Ti3Ir2NiInAl2(010) surface [Amm2], 18.7-Å-thick slab; HSE06; electron work function: 4.30 eV
Hf6FeIn2 [P-62m], Pb(In) defect, 1/6 substitution; r2SCAN; electronic DOS in a window of about ±0.4 eV centered on the Fermi energy: 0.926 states/eV per atom
delafossite silver indium oxide [R-3m]; HSE06; theoretical largest eigenvalue gap in the neighborhood of the Fermi level: 1.641 eV; theoretical energy gap between occupied and unoccupied states: 1.641 eV; vs lab value: band gap 2.0 eV
SrAgBiSe3 [P21/m], (010) surface, 8.4 Å film; r2SCAN; E_vac − E_VBM: 5.37 eV
MnAl2 [Fddd]; PBEsol+DMFT; maximum PM-phase persistent d-shell moment: 1.110 μB; max. instantaneous d moment: 2.206 μB; effective mass enhancement: 2.214
SnZnSSe [P3m1], two-dimensional structure, 1L; r²SCAN+rVV10; energy of cleavage: 0.30 J m⁻²
Y2Ga2Se [R-3m]; r2SCAN; average volume per atom: 22.3 Å³ per atom
Fe5Si(11-20) surface [P-3m1], 3.9-Å-thick slab; HSE12s; electronic DOS in a window of about ±0.2 eV centered on the Fermi energy: 0.305 states/eV per atom; spin polarization around the Fermi energy: -19.02 %; largest local magnetic moment (spin contribution): 3.220 μB
beta-Mg2P2O7 [C2/m]; PBEsol; ΘD (elastic): 696.0 K
RhAu2Zn3 [P4/mmm]; r2SCAN; cell parameter a: 3.030 Å; c lattice constant: 9.719 Å; volumetric mass density: 12.90 g/cm3; nearest-neighbor distance averaged over all atoms: 2.661 Å; minimum distance between any two atoms: 2.582 Å
V3Ru(001) surface [Cmcm], 6.3-Å-thick slab; HSE06 (remark: doubtful: it includes the strain energy of another functional's geometry); specific surface energy: 3.30 J m⁻²
Y4AlS3 [Cmmm], neutral Y(i) defect, relative to the pure elements, supercell of 32 atoms; LDA (remark: doubtful: it includes the strain energy of another functional's geometry); energy of formation: 2.77 eV
KCuFCl2 [I4/mcm]; PBEsol; minimum optical phonon frequency ω_min at the Γ point (imaginary modes negative): -28.65 cm-1
Ta5Fe [C2/m]; PBEsol; polycrystalline P-wave velocity: 4.461 km/s; polycrystalline shear wave velocity: 2.203 km/s; ΘD (elastic): 290.1 K
Mg2Ir2Al(010) surface [Immm], 8.3-Å-thick slab; WC; electron work function: 4.03 eV
NbMoSe4 [R3m], neutral Nb interstitial, 24-atom cell; r²SCAN+D3(BJ); largest displacement of a host atom: 0.163 Å
K4Zr5O12 [P-3m1], Ba(K) defect (site 2 of 2), 1/8 substitution; WC (remark: doubtful: it includes the strain energy of another functional's geometry); substitution energy E_sub: -0.67 eV
SbInSeTe2 [R3m]; rev-vdW-DF2 (remark: doubtful: the gap is so narrow that the bands may be crossed or inverted); theoretical direct band gap: 0.154 eV
Pt8SeS7 [P1]; HLE17 (remark: doubtful); directional harmonic mean hole mass ⟨1/mh*⟩⁻¹: 0.871 m₀
La2AuCu2 [P4/mbm], neutral V(Au) defect, relative to the pure elements, supercell of 30 atoms; PET-OMat-S (machine-learned potential); energy of formation: 2.13 eV
Ca3Pd2Au7(100) surface [C2/m], 9.0-Å-thick slab; MS0 (remark: doubtful: it includes the strain energy of another functional's geometry); specific surface energy: 1.01 J m⁻²
Fr2ZnF4 [I4/mmm], Cl(F) defect (next to 1 Zn), 1/20 substitution; r2SCAN; substitution energy E_sub: 2.13 eV
SrPb2Te2Se [C2]; HSE06; directional harmonic mean hole mass ⟨1/mh*⟩⁻¹: 0.246 m₀; formation energy referenced to the Immm phases of SrPb2Te3 and SrPb2Se3: 15.12 meV atom⁻¹
Y4GeBiSe2 [P2/m], Pb(Bi) defect, 1/4 substitution; PET-MAD-S 1.6 (machine-learned potential); substitution energy E_sub: 0.84 eV
Sb2SeTe2 [P-1], neutral V(Sb) defect (next to 2 Se and 4 Te), relative to the pure elements, supercell of 30 atoms; rev-vdW-DF2; energy of formation: 1.53 eV
strontium tin oxide (SrSnO3) [Cmcm], (110) surface plane, 9.2-Å-thick slab; r²SCAN+D3(BJ); E_vac − E_VBM: 5.27 eV; vs lab value: SrSnO3 (Pnma): ionisation energy 7.923 eV (film, 11 nm, in situ UPS)
Ba2HfZr2O8 [C2/m]; OFR2; effective mass of electrons: 1.18 m₀
Zr2TiRuN4 [P2_1/m], neutral V(Zr) defect (site 2 of 2), 32-atom host supercell; r2SCAN; mean outward displacement of first-shell atoms from the defect site: 0.075 Å; largest displacement of a host atom: 0.230 Å
CsAuC2 [P4/mmm], (110) surface, 16.7 Å film; PBEsol; specific surface energy: 0.12 J m⁻²
AgAlSSe [Cc]; PET-OMat-S (machine-learned potential); VRH shear modulus G: 18.38 GPa; E_VRH: 49.79 GPa; ω_max(Γ) of the simulation cell: 411.3 cm-1; Poisson's ratio (Voigt–Reuss–Hill average): 0.354; polycrystalline P-wave velocity: 4.319 km/s; polycrystalline shear wave velocity: 2.051 km/s
Mg2Cd3SSe4 [Cm], neutral V(Mg) defect (next to 3 S and 1 Se), relative to the pure elements, supercell of 30 atoms; MACE-MPA-0 (machine-learned potential); energy of formation: 3.87 eV
ScNi2Zn [P4/mmm]; HSE06; theoretical bandgap energy: 0.00 eV